Computed values

PBE run on Li2Mg8Sn5 [Imm2] finished: cell volume per atom = 26.0 Å^3/atom
PBE0 run on Pb2CdF6 [P-62m] finished: cell volume per atom = 14.2 Å^3/atom
r²SCAN run on Y3Au4In5 [P-43m] finished: cell volume per atom = 25.1 Å^3/atom
PBE run on AuPO3 [R32] finished: cell volume per atom = 34.3 Å^3/atom
r²SCAN run on scandium niobate (ScNbO4) [Pnc2], treated as non-magnetic finished: cell volume per atom = 11.7 Å^3/atom
r²SCAN+rVV10 run on BaSiSe3 [C2/m] finished: cell volume per atom = 30.1 Å^3/atom
PBE run on Ce2Sc2Si2N [I4/mmm] finished: cell volume per atom = 20.8 Å^3/atom
PBE run on LaInS3 [Pnma] finished: cell volume per atom = 22.4 Å^3/atom
r²SCAN run on NiBe7C2 [I4/mmm] finished: cell volume per atom = 7.4 Å^3/atom
r²SCAN+rVV10 run on Cu2SnTe3 [Cc] finished: cell volume per atom = 28.2 Å^3/atom
PBE run on K2SO4 [C2/m], no spin finished: cell volume per atom = 16.7 Å^3/atom; vs experiment: K2SO4 (Pnma): volume 15.17 Å³/atom (15 K, diffraction)
r²SCAN run on Sc2Ti2MnRh5 [R-3m] finished: cell volume per atom = 15.4 Å^3/atom